Simulation summary

Within PET-OMat-S+D3(BJ) (machine-learned potential), Bi3SbTe6 (R3m, rhombohedral) (ε_biax = +1% in the (001) plane, all other strains zero) is found to have an energy relative to the unstrained cell of 1.794 meV/atom and a mean in-plane stress, positive in tension of 0.840 GPa.

N4Ru3W (P-3m1, trigonal) (at the lattice parameters of WMo3N4) was studied in LDA, where its mean distance to the nearest neighbour equals 2.103 Å and its mean distance from the Ru site to its 6 nearest neighbours equals 2.170 Å.

Measurements on unstrained CdS (P63mc) find a Young's modulus of 41 GPa (polycrystal, 298 K). Measurements on unstrained CdS (hexagonal, P63mc) find a shear modulus of 15 GPa (293 K, polycrystal average from single-crystal data). CdS (F-43m, cubic) (at the lattice parameters of CdSe) was studied in LDA, where its shear modulus (Hill average) equals 20.62 GPa, its Young's modulus (Hill average) equals 51.95 GPa, its elastic constant C11 equals 53.68 GPa, its elastic constant C12 equals 27.19 GPa and its elastic constant C44 equals 27.75 GPa.

W3MoS8 (Pmm2) (-1% biaxial strain in the (010) plane) was studied in GFN1-xTB (tight binding), where its volume equals 16.9 Å³ per atom.

As measured, FeS4Sb2 (berthierite, Pnma) at ambient pressure has a density of 4.645 g/cm³ (calculated from X-ray cell). As measured, FeS4Sb2 (orthorhombic berthierite, Pnma) has a = 11.385, b = 3.765, c = 14.147 Å (Pnma setting, powder XRD, on the paper's own axes). Within r2SCAN, berthierite (FeS4Sb2) (Pnma, orthorhombic) (at 8 GPa) is found to have a lattice constant a of 10.78 Å, a lattice constant b of 3.583 Å, a lattice constant c of 13.04 Å, a density of 5.641 g/cm³, a mean distance to the nearest neighbour of 2.324 Å and a shortest distance from Fe to its first shell of neighbours of 2.188 Å.

cubic O3PbTi (at 2.5 GPa) was studied in GLLB-SC, where its calculated smallest direct gap equals 3.087 eV.

Within LDA, AsIn3P2 (Imm2, orthorhombic) is found to have a shear modulus (Hill average) of 32.04 GPa, a Young's modulus (Hill average) of 82.89 GPa, a Poisson's ratio (Hill average) of 0.294, a Vickers hardness (empirical estimate) of 4.838 GPa and a longitudinal speed of sound in a polycrystal of 4.606 km/s.

Within GFN1-xTB (tight binding), columbite O2Ti (ε_biax = +1% in the (010) plane, all other strains zero) is found to have an energy relative to the unstrained cell of 1.996 meV/atom and a mean in-plane stress, positive in tension of 3.434 GPa.

Within SCAN, CoFe2Ni4Pd (Pmmm, orthorhombic) is found to have a density of states within about 0.2 eV of the Fermi level of 0.409 states/eV per atom, a spin polarisation near the Fermi level of -34.88 % and a largest spin moment on one atom of 3.154 μB.

Within r2SCAN, C6Si5Sn (P3m1, trigonal) is found to have a hole mass (harmonic mean over directions) of 0.603 m_e, a shear modulus (Hill average) of 169.6 GPa, a Young's modulus (Hill average) of 399.3 GPa, an elastic constant C11 of 449.6 GPa and an elastic constant C12 of 102.0 GPa.

ScIn2Al3N6 (P31m) was studied in PBEsol, where its lattice constant a equals 5.685 Å, its lattice constant c equals 5.435 Å, its density equals 4.798 g/cm³ and its mean distance to the nearest neighbour equals 1.948 Å.

GeO4Si (I4_1md, tetragonal) (+2% uniaxial deformation along [001], cell otherwise fixed) was studied in PBEsol, where its energy relative to the unstrained cell equals 6.481 meV/atom and its uniaxial stress, positive in tension equals 11.66 GPa.